Computed values

compound	space group	case	functional	result	measured
hafnium tin sulfide HfSn2S6	R-3, #148	pressure: 1.5 GPa	r²SCAN+D3(BJ)	a 6.306 Å; unit-cell parameter c 17.30 Å; mass density 5.088 g cm⁻³; average nearest-neighbor distance ⟨dNN⟩ 2.556 Å; minimum first-shell coordination distance d_min of S 2.556 Å; longest center-to-vertex distance in the S coordination polyhedron 2.560 Å	-
Mg2ZrO4	Pbam	-	DFT-r2SCAN	a 5.149 Å; lattice parameter b 9.993 Å; unit-cell parameter c 3.117 Å; mass density 4.221 g cm⁻³; average nearest-neighbor distance ⟨dNN⟩ 2.036 Å; mean separation ⟨d⟩ between zirconium and its 6 closest neighbors 2.099 Å	-
molybdenum cobalt boride Mo2CoB2	Immm, #71	+1% equibiaxial strain in (001)	DFT-r2SCAN	a 3.186 Å; lattice parameter b 4.583 Å; unit-cell parameter c 7.032 Å; mass density 8.810 g cm⁻³; average nearest-neighbor distance ⟨dNN⟩ 2.103 Å; minimum first-shell coordination distance d_min of B 1.885 Å	Mo2CoB2 (Immm): a = 3.166, b = 4.568, c = 7.091 Å (powder XRD, on the paper's own axes)
zirconium tin platinum sulfide Zr2Sn2PtS10	P-3m1, #164	-	r²SCAN+rVV10	a 3.638 Å; unit-cell parameter c 28.82 Å; mass density 4.702 g cm⁻³; average nearest-neighbor distance ⟨dNN⟩ 2.531 Å	-
SrAl4O7 (strontium dialuminate)	C2/c, #15	-1% equibiaxial strain in (001)	DFT-r2SCAN	a 12.93 Å; lattice parameter b 8.939 Å; unit-cell parameter c 5.572 Å; mass density 3.296 g cm⁻³; average nearest-neighbor distance ⟨dNN⟩ 1.803 Å; minimum first-shell coordination distance d_min of Sr 2.519 Å	SrAl4O7 (C2/c): a = 13.039, b = 9.011, c = 5.536 Å (crystal structure refinement, on the paper's own axes); SrAl4O7 (β, orthorhombic, Cmme): density 4.84 g/cm³ (single crystal, X-ray density, phase prepared at high pressure)
rhombohedral germanium monotelluride	-	-	DFT-r2SCAN	a 4.187 Å; unit-cell parameter c 11.01 Å; mass density 5.965 g cm⁻³; average nearest-neighbor distance ⟨dNN⟩ 2.816 Å; minimum first-shell coordination distance d_min of Ge 2.816 Å; longest center-to-vertex distance in the Ge coordination polyhedron 3.287 Å	a = 4.164, c = 10.69 Å (rhombohedral, 298 K, hexagonal axes), density 6.14 g/cm³
B3 beryllium sulphide	-	+2% equibiaxial strain in (111)	DFT-r2SCAN	a 4.926 Å; mass density 2.283 g cm⁻³; average nearest-neighbor distance ⟨dNN⟩ 2.108 Å; minimum first-shell coordination distance d_min of Be 2.108 Å; longest center-to-vertex distance in the Be coordination polyhedron 2.141 Å; ε⊥ (normal to the (111) plane) -0.732 %	unstrained BeS (cubic, F-43m): density 2.36 g/cm³ (298 K); unstrained BeS (sphalerite, F-43m): a = 4.865 Å (298 K)
rhombohedral LaAlO3	R-3c	-0.8% uniaxial strain along [0001]	DFT-r2SCAN	a 5.377 Å; unit-cell parameter c 13.01 Å; mass density 6.545 g cm⁻³; average nearest-neighbor distance ⟨dNN⟩ 2.025 Å; minimum first-shell coordination distance d_min of O 1.900 Å; longest center-to-vertex distance in the O coordination polyhedron 1.900 Å	unstrained LaAlO3 (perovskite, R-3c): density 6.532 g/cm³ (from unit-cell volume); unstrained LaAlO3 (rhombohedral perovskite, R-3c): a = 3.791 Å (pseudocubic cell)
magnesium zinc oxide Mg2ZnO3	P-6m2, #187	+1% equibiaxial strain in (0001)	DFT-r2SCAN	a 3.510 Å; unit-cell parameter c 12.61 Å; mass density 3.997 g cm⁻³; average nearest-neighbor distance ⟨dNN⟩ 2.027 Å; minimum first-shell coordination distance d_min of Mg 2.027 Å; longest center-to-vertex distance in the Mg coordination polyhedron 2.111 Å	-
tin silicide SnSi3	P-4m2, #115	pressure: 1 GPa	DFT-r2SCAN	a 4.016 Å; unit-cell parameter c 5.728 Å; mass density 3.648 g cm⁻³; average nearest-neighbor distance ⟨dNN⟩ 2.428 Å; minimum first-shell coordination distance d_min of Sn 2.552 Å; longest center-to-vertex distance in the Sn coordination polyhedron 2.552 Å	-
hafnium niobium carbide Hf2NbC3	P-3m1, #164	-	DFT-r2SCAN	a 3.240 Å; unit-cell parameter c 7.943 Å; mass density 11.17 g cm⁻³; average nearest-neighbor distance ⟨dNN⟩ 2.283 Å; minimum first-shell coordination distance d_min of Nb 2.264 Å; longest center-to-vertex distance in the Nb coordination polyhedron 2.264 Å	-
Ba1 O8 S2 Sr1	P-3m1, #164	-	DFT-r2SCAN	a 5.411 Å; unit-cell parameter c 8.032 Å; mass density 3.401 g cm⁻³; average nearest-neighbor distance ⟨dNN⟩ 1.674 Å; mean separation ⟨d⟩ between sulfur and its 4 closest neighbors 1.480 Å	-
Ge1 Si2 Sn1	R3m, #160	+0.8% equibiaxial strain in (0001)	DFT-r2SCAN	a 4.106 Å; unit-cell parameter c 20.07 Å; mass density 4.206 g cm⁻³; average nearest-neighbor distance ⟨dNN⟩ 2.457 Å; minimum first-shell coordination distance d_min of Sn 2.572 Å; longest center-to-vertex distance in the Sn coordination polyhedron 2.604 Å	-
Ge3 Si1 Sn4	P3m1, #156	-	DFT-r2SCAN	a 4.300 Å; unit-cell parameter c 14.16 Å; mass density 5.279 g cm⁻³; average nearest-neighbor distance ⟨dNN⟩ 2.587 Å	-
B19 WIr	-	-1.5% equibiaxial strain in (010)	DFT-r2SCAN	a 4.390 Å; lattice parameter b 2.791 Å; unit-cell parameter c 4.754 Å; mass density 21.44 g cm⁻³; average nearest-neighbor distance ⟨dNN⟩ 2.696 Å; minimum first-shell coordination distance d_min of Ir 2.696 Å	WIr (Pmma): a = 4.452, b = 2.76, c = 4.811 Å (on the paper's own axes)
Fr2 Rb6 Se1 Te3	Fmm2, #42	-	DFT-r2SCAN	a 12.14 Å; lattice parameter b 12.15 Å; unit-cell parameter c 17.16 Å; mass density 3.728 g cm⁻³; average nearest-neighbor distance ⟨dNN⟩ 3.634 Å	-